Calculated properties

| crystal | space group | system | lab value | method | remark | result |
|---|---|---|---|---|---|---|
| HfNbSi | Ima2 | - | - | r²SCAN | - | mass density 9.577 g/cm³; average nearest-neighbor distance 2.662 Å; a 5.156 Å; length of lattice vector b 6.359 Å; lattice parameter c 6.335 Å; avg. NN distance at the Nb site (15 neighbors) 3.093 Å |
| tetragonal CuRhMg4 | I422 | +4.5% shear strain between [110] and [001] | - | PET-OMat-S (machine-learned potential) | without LO-TO splitting | maximum zone-center phonon frequency (no LO-TO splitting) 288 cm⁻¹ |
| orthorhombic AgHS | Aem2 | - | - | SCAN | - | calculated electronic band gap 2.23 eV |
| monoclinic aluminum niobate | - | - | thermal conductivity = 2 W/(m K) (polycrystal, 90.6% dense, 298 K, laser flash with DSC heat capacity) | PBEsol | - | frequency of the lowest Γ-point optical mode (negative values denote imaginary frequencies) 120.3 cm⁻¹; lattice thermal conductivity at room temperature, averaged over x, y and z 15.94 W/m·K; average κL at room temperature (isotopically pure) 15.95 W/m·K |
| kesterite ZnAg2SiS4 | - | - | - | r²SCAN | - | frequency of the lowest Γ-point optical mode (negative values denote imaginary frequencies) 32.14 cm⁻¹; orientationally averaged electronic relative permittivity εr,∞ 5.882; isotropically averaged refractive index n(λ → ∞) 2.425; birefringence (ne − no) -0.075 |
| cubic TaZr3N | Pm-3m | on the lattice of Ti3TaN | - | r²SCAN | - | DOS near EF (about ±0.2 eV) 0.461 states/eV per atom; direction-averaged ωp 5.853 eV; orientationally averaged ρλ figure of merit 9.394 10⁻¹⁶ Ω m² |
| GaPO2S2 | P1 | - | - | LDA | - | calculated electronic band gap 2.85 eV |
| tetragonal AgMgKTe2 | I-4m2 | - | - | SCAN | doubtful: it includes the strain energy of another functional's geometry | enthalpy of formation -0.85 eV per atom |